{"formula": "CV2", "sg": "P-3m1, no. 164", "case": "+2.4% strain applied along the [0001] axis", "xc": "GFN1-xTB (tight binding)", "energy relative to the unstrained structure [meV/atom]": 5.086, "uniaxial stress (tension positive) [GPa]": 4.013}
{"formula": "RbLi2YCl6", "sg": "R-3, no. 148", "xc": "PBEsol", "C33 [GPa]": 24.37, "C44 [GPa]": 5.53, "Poisson's ratio (Voigt–Reuss–Hill average)": 0.282, "polycrystalline longitudinal sound velocity [km/s]": 3.374, "polycrystalline transverse sound velocity [km/s]": 1.859, "ΘD (elastic) [K]": 202.3}
{"formula": "Sc2HfAs3", "sg": "I4/mmm, no. 139", "xc": "PBEsol", "heat of formation [eV per atom]": -1.30}
{"formula": "SnTe (tin(II) telluride)", "sg": "P63/mmc, no. 194", "xc": "r2SCAN", "volume [Å^3/atom]": 33.0, "experiment": "SnTe (Fm-3m): volume 31.55 Å³/atom (diffraction)"}
{"formula": "ordered In0.5Al0.5As", "sg": "P3m1, no. 156", "xc": "HSE06", "remark": "without LO-TO splitting", "maximum zone-center phonon frequency (no LO-TO splitting) [1/cm]": 352}
{"formula": "Ge3SSeTe", "sg": "Cm, no. 8", "xc": "r2SCAN", "remark": "doubtful: it relaxed to a cell whose proportions differ from the given one's by over 8%", "heat of formation [eV per atom]": -0.12}
{"formula": "Zr3Ir2RhIn3", "sg": "P-62m, no. 189", "xc": "PBEsol", "incompressibility [GPa]": 158}
{"formula": "CuAlS2 (copper aluminum disulfide)", "sg": "R3m, no. 160", "xc": "PBEsol", "volume [Å^3/atom]": 18.3, "experiment": "CuAlS2 (I-42d): volume 18.38 Å³/atom (diffraction)"}